In the lab, C (Fd-3m) shows a shear modulus of 534 GPa, a Young's modulus of 1200 GPa (diamond, natural diamond), a Poisson's ratio of 0.07 (diamond, CVD) and a microindentation hardness of 100 GPa (diamond). DFT (LDA) predicts that diamond (C) has an energy relative to the R-3m (form 1) structure of -12.56 meV/atom, a shear modulus (Hill average) of 550.6 GPa, a Young's modulus (Hill average) of 1183 GPa, a Poisson's ratio (Hill average) of 0.074 and a Vickers hardness (empirical estimate) of 83.15 GPa.